- KNaBaSn [F-43m]: r2SCAN theoretical band gap 1.01 eV
- KNaLiVSe4 [I-4]: HSE06 theoretical band gap 1.99 eV
- Mg1 O3 Zn2 [I-4m2]: HSE12s theoretical band gap 3.58 eV [observed: Mg1 O3 Zn2 (alloy, P63mc): band gap = 3.99 eV (film, optical transmission)]
- BeTe [F-43m], +1.12% shear strain between [110] and [001]: SCAN theoretical band gap 2.20 eV [observed: unstrained BeTe (zincblende, F-43m): band gap = 2.7 eV]
- Ca1 Te1 [P6_3/mmc]: mTASK theoretical band gap 3.26 eV [observed: Ca1 Te1 (Fm-3m): optical gap = 4.1 eV]
- Ir1 Mo1 Sr1 [P4/nmm]: HSE12s theoretical band gap 0.00 eV
- As1 Ge1 P1 Zn1 [Cc]: CAM-B3LYP theoretical band gap 4.00 eV
- wurtzite BeS [P63mc], +2% biaxial strain in the (0001) plane: GLLB-SC theoretical band gap 6.02 eV [observed: unstrained BeS (F-43m): band gap = 5.5 eV]
- Ag1 Pt1 Sc2 [P4/mmm]: OFR2 theoretical band gap 0.00 eV
- Ca3MgCu2 [P4/mmm]: AM05 theoretical band gap 0.00 eV
- Ca1 F1 H3 K2 [Immm], -1% equibiaxial strain in (001): DD-r2SCANH theoretical band gap 6.42 eV
- Au1 Ca2 [Cmce], uniaxial strain ∥ [100]: +1%, transverse dimensions constant: HSE06 theoretical band gap 0.00 eV
- Al4 As1 Te3 [I4/mmm]: HSE06 theoretical band gap 0.00 eV
- As1 Ga1 In2 P2 [I-4m2], -1.5% equibiaxial strain in (001): PBEsol theoretical band gap 0.41 eV
- Al1 B2 [P6/mmm], +2.4% strain applied along the [11-20] axis: SG4 theoretical band gap 0.00 eV
- Mo5 Rh2 Ta1 [P-4m2]: HSE06 theoretical band gap 0.00 eV
- Mg3CaO4 [Pmmm]: r2SCAN-L theoretical band gap 4.56 eV
- Au1 Cu1 Si2 Sr1 [I-4m2], uniaxial strain ∥ [001]: +1.6%, transverse dimensions constant: PBEsol theoretical band gap 0.00 eV
- ordered Si0.5Ge0.5O2 [P1], under biaxial strain of +1% in the (100) plane, other dimensions fixed: PBEsol theoretical band gap 4.24 eV
- Cl1 Cs1 O2 [Cmcm]: MS1 theoretical band gap 3.19 eV
- ordered Ba0.75Sr0.25HfO3 [Amm2], +1.2% equibiaxial strain in (001): HSE06 theoretical band gap 5.26 eV
- La2 S2 Te1 [P-3m1]: PBEsol theoretical band gap 1.76 eV
- C6 Hf1 Si5 [R3], +1.5% equibiaxial strain in (0001): GFN1-xTB (tight binding) theoretical band gap 1.56 eV
- Hf1 Si1 V1 [P4/nmm]: WC theoretical band gap 0.00 eV